- ZrSi2N4 in Pm, uniaxial strain ε = -2.4% along [010]: DFT-r2SCAN (remark: doubtful) harmonic mean of the directional hole effective masses 1.390 m_0
- Pb2SSe in C2/m: PW91 (remark: doubtful) conduction-band effective mass 0.15 m_0
- orthorhombic lanthanum tantalate: PBE+U calculated minimum direct band gap 3.440 eV
- NiRu3Si4 in Pm: revPBE density of states within about 0.2 eV of the Fermi energy 0.471 states/eV per atom
- rutile germanium dioxide in P42/mnm: DFT-PBE min. optical phonon freq. at Γ (imag. as negative) 151.7 cm^-1
- TeSe3 in P4/mmm: r2SCAN+D3(BJ) volume 24 A^3/atom
- ZnCaRb2F6 in P4/mmm: DFT (LDA) enthalpy of formation -3.4 eV/atom
- aluminum antimonide in Cmcm: PET-OMAD-S (machine-learned potential) (remark: doubtful: it relaxed to a cell whose proportions differ from the given one's by over 8%) volume 23 A^3/atom [measured: AlSb (F-43m): volume = 28.86 Å³/atom (diffraction)]
- PbGeSi14 in P-42m: PET-MAD-S 1.6 (machine-learned potential) (remark: without LO-TO splitting) highest optical phonon frequency at Γ 496 cm^-1
- MnCd3O4 in Pm-3m: MACE-MPA-0 (machine-learned potential) incompressibility 132 GPa
- Co2RuSi6 in P-3m1, (11-20) biaxial strain, ε = +1%: DFT (LDA) (remark: doubtful) strain energy per atom 2.302 meV per atom
- Ni2CoMn in Pmmm, uniaxial strain ε = +0.5% along [001]: PW91 net spin moment 0.0 Bohr magnetons per atom
- Nb3Mo3AgAl in Pmm2, +2.4% uniaxial strain along [010]: DFT-PBEsol volume 16 A^3/atom
- Al10MoW in P312, uniaxial strain ε = -1% along [11-20]: EAM (force field) strain energy per atom 0.370 meV per atom, uniaxial stress (+ tensile, − compressive) -0.749 GPa
- hcp lutetium: PW91 volume 29 A^3/atom [measured: volume = 29.69 Å³/atom (diffraction)]
- GaInSc2N4 in Pmm2, (001) biaxial strain, ε = +1%: DFT-PBE conduction-band effective mass 0.33 m_0
- GeSi2 in P-3m1, (0001)-plane biaxial strain: +2%, cell clamped out of plane: DFT-r2SCAN calculated minimum direct band gap 1.154 eV
- Ta2Hf in Fd-3m: MACE-MPA-0 (machine-learned potential) (remark: without LO-TO splitting) highest optical phonon frequency at Γ 129 cm^-1
- Al2LaNaAs2 in Pm: PET-OMAD-S (machine-learned potential) volume 24 A^3/atom
- Al2GaYO6 in R32, R32 atomic arrangement with 0% mixed pairs: PBE0@PBE calculated band gap E_g 6.2 eV
- PbSi3C2Ge2 in Cmm2, at 5 GPa: DFT-PBE volume 17 A^3/atom
- strontium gallium tantalate in P4/mcc: DFT-HSE06 calculated band gap E_g 4.7 eV
- gallium nitride: PBE0@PBE calculated band gap E_g 3.6 eV [measured: band gap = 3.4 eV (wurtzite, optical)]
- BiSr4Sb in Cmmm: r2SCAN0 (remark: doubtful: it includes the strain energy of another functional's geometry) total energy with respect to the I4mm-ordered phase 0.248 meV per atom